Compound; Symmetry; Case; Method; Remark; Result; experimental value
Cd₄Ge₃N₈Si; P-4, #81; -; DD-r2SCANH; -; calculated smallest direct gap 2.678 eV; -
MgSiO₃ (magnesium metasilicate); P2₁/c, #14; +3% (100) biaxial strain; EV93; -; calculated smallest direct gap 5.435 eV; unstrained MgSiO3 (enstatite, Pbca): band gap = 8.8 eV (300 K, normal-incidence specular reflectance)
Ag₃AsO₄ (silver orthoarsenate); C2/c, #15; -; HSEsol; -; calculated smallest direct gap 1.664 eV; Ag3AsO4 (P-43n): band gap = 1.55 eV (powder, diffuse reflectance)
In7P3As3Sb; Imm2; -; r2SCAN meta-GGA; -; calculated smallest direct gap 0.194 eV; -
Br₂LiO₄Sb₃; Amm2, #38; -; B1WC; -; calculated smallest direct gap 3.581 eV; -
C₄H₆As₁₀; P2₁/c, #14; -; HSE06+D3(BJ); -; calculated smallest direct gap 0.705 eV; -
BiSbSe₂Te; R-3m, #166; -; r2SCAN+rVV10; -; calculated smallest direct gap 0.837 eV; BiSbSe2Te (alloy, R-3m): band gap = 0.26 eV (5 K, onset of infrared transmittance)
BaCuLuS₂Te; Cmcm, #63; -; HSE06 hybrid DFT; -; calculated smallest direct gap 1.319 eV; -
cesium silver cadmium telluride CsAgCdTe₂; I-4m2, #119; -; r2SCAN meta-GGA; -; calculated smallest direct gap 1.405 eV; -
InGa3P2Sb2; Cmm2; +3% uniaxial strain along [100]; HSE06 hybrid DFT; -; calculated smallest direct gap 0.580 eV; -
SbOBr (antimonyl bromide); P4/nmm, #129; +4.5% (001) biaxial strain; rev-vdW-DF2; -; calculated smallest direct gap 1.337 eV; -
B20 GeRu; -; under uniaxial strain of +1.5% in the [001] direction, other dimensions fixed; DFT-LDA; doubtful: the gap is so narrow that the bands may be crossed or inverted; calculated smallest direct gap 0.230 eV; unstrained GeRu (B20 cubic, P213): band gap = 0.15 eV (ceramic, electrical resistivity)
Cu2CdGeTe4; I-4; -1.5% biaxial strain in the (001) plane; HSE06 hybrid DFT; -; calculated smallest direct gap 0.524 eV; -
Hg3ZnSTe3; R3m; +1.8% shear strain between [11-20] and [0001]; HSE06 hybrid DFT; -; "calculated smallest direct gap 0.505 eV; strain-induced change in total energy 0.399 meV per atom; tangential stress 0.229 GPa"; -
C₆H₁₀Cl₄N₄Pt; P-1, #2; under 0.5 GPa pressure; HISS; -; calculated smallest direct gap 4.855 eV; -
cesium vanadium telluride Cs₃VTe₄; I-43m, #217; -; GW (G0W0 from r2SCAN); -; calculated smallest direct gap 2.553 eV; -